coloradoite (HgTe) by PET-OMat-S (machine-learned potential) -> average volume per atom 37.1 Å³ per atom [observed: volume 33.85 Å³/atom (diffraction)]